Calculated properties

We ran r2SCAN+D3(BJ) on CO2 (carbon dioxide) (space group P42/mnm, No. 136) (pressurized to 2 GPa) and found that its average volume per atom is 12.0 A^3/atom. When CO2 (Pa-3) at ambient pressure is measured, the volume is 14.82 Å³/atom (150 K, diffraction).
When URhGa5 (space group P4/mmm, No. 123) is calculated with r2SCAN meta-GGA, the average volume per atom is 17.6 A^3/atom.
We ran PET-OMAD-S (machine-learned potential) on Cu4In4Se7S (space group Imm2, No. 44) and found that its average volume per atom is 23.7 A^3/atom.
When Mg2SnZnO4 (space group P2/m, No. 10) (pressurized to 4 GPa) is calculated with SCAN, the average volume per atom is 11.0 A^3/atom.
When Co2SSe (space group I-42d, No. 122) is calculated with r2SCAN meta-GGA, the average volume per atom is 16.2 A^3/atom.
We ran r2SCAN meta-GGA on In3PAs2 (space group Pm, No. 6) (ordering with Pm symmetry, 44% of pairs unlike) and found that its average volume per atom is 27.5 A^3/atom.
When Pb2Mg2SSe3 (space group P4mm, No. 99) ((110) in-plane biaxial strain of +3%) is calculated with HSE06 hybrid DFT, the average volume per atom is 26.0 A^3/atom.
We ran DFT (PBEsol) on C14 TaCo2 (space group P63/mmc) and found that its average volume per atom is 12.3 A^3/atom. When TaCo2 (Fd-3m) is measured, the volume is 12.59 Å³/atom (diffraction).
When BaRu2SiP (space group I4mm, No. 107) is calculated with DFT (PBEsol), the average volume per atom is 19.3 A^3/atom.
When K2Ti2O5 (potassium dititanate) (space group C2/m, No. 12) is calculated with r2SCAN meta-GGA, the average volume per atom is 15.6 A^3/atom.
We ran r2SCAN meta-GGA on Nb2Ti2BiSb (space group I4mm) and found that its average volume per atom is 20.7 A^3/atom.
When KNaSrCaBr6 (space group R3, No. 146) is calculated with DFT (PBEsol), the average volume per atom is 34.0 A^3/atom.
We ran DFT (PBEsol) on LiAgIn2Se4 (space group I-4, No. 82) and found that its average volume per atom is 26.5 A^3/atom.
When ZrMo2Se4Te2 (space group Cm, No. 8) is calculated with rVV10, the average volume per atom is 24.4 A^3/atom.
We ran HSE06 hybrid DFT on La4Bi3Te (space group P2/c, No. 13) ((100) in-plane biaxial strain of -0.5%) and found that its average volume per atom is 35.6 A^3/atom.
When Sn2Si4C5Ge (space group Pmm2, No. 25) (pressurized to 5 GPa) is calculated with HISS, the average volume per atom is 12.9 A^3/atom.
We ran r2SCAN meta-GGA on TiMoInC (space group P63mc, No. 186) and found that its average volume per atom is 14.6 A^3/atom.
When USn (space group I41/amd, No. 141) is calculated with HSE06 hybrid DFT (remark: doubtful: it relaxed to a cell whose proportions differ from the given one's by over 8%), the average volume per atom is 28.2 A^3/atom.
When Si4CSn2Ge (space group P1, No. 1) is calculated with DFT (PBEsol), the average volume per atom is 19.6 A^3/atom.
We ran Stillinger-Weber (force field) on CdZnSe2 (space group P3m1, No. 156) ((0001) in-plane biaxial strain of -2.4%) and found that its average volume per atom is 24.3 A^3/atom.
We ran DFT (PBEsol) on Nb5Mn (space group P4/mmm, No. 123) (+1% [100] uniaxial strain) and found that its average volume per atom is 16.3 A^3/atom.
When Ba2CuP2 (space group Cmc21, No. 36) is calculated with PET-OMAD-S (machine-learned potential), the average volume per atom is 28.3 A^3/atom.
We ran MACE-MPA-0 (machine-learned potential) on Cr5B3 (space group I4/mcm, No. 140) and found that its average volume per atom is 9.2 A^3/atom. As measured, it has a volume of 9.18 Å³/atom (diffraction).
We ran DFT (PBEsol) on W4IrPt3 (space group Fmm2, No. 42) (+0.8% [010] uniaxial strain) and found that its average volume per atom is 15.0 A^3/atom.
When In6AlP7 (space group R3m) is calculated with r2SCAN meta-GGA, the average volume per atom is 24.9 A^3/atom.
When Pb2Cd6Se7S (space group Cm, No. 8) is calculated with DFT (PBEsol), the average volume per atom is 23.5 A^3/atom.
We ran r2SCAN+SOC on NbZrW2C4 (space group P2/m, No. 10) and found that its average volume per atom is 11.1 A^3/atom.
We ran HSE06 hybrid DFT on NbPd2 (space group Immm, No. 71) and found that its average volume per atom is 15.4 A^3/atom.
When Zr4TiMg5 (space group P4/mmm, No. 123) is calculated with DFT (PBEsol), the average volume per atom is 20.7 A^3/atom.
We ran r2SCAN meta-GGA on PtCu5 (space group P2/m, No. 10) and found that its average volume per atom is 12.2 A^3/atom.
When fergusonite LuNbO4 (space group C2/c) (+4.5% biaxial strain in the (001) plane) is calculated with optB86b-vdW, the average volume per atom is 12.2 A^3/atom.
When PbZn2Se2Te (space group P3m1, No. 156) is calculated with SevenNet-l3i5 (machine-learned potential), the average volume per atom is 30.0 A^3/atom.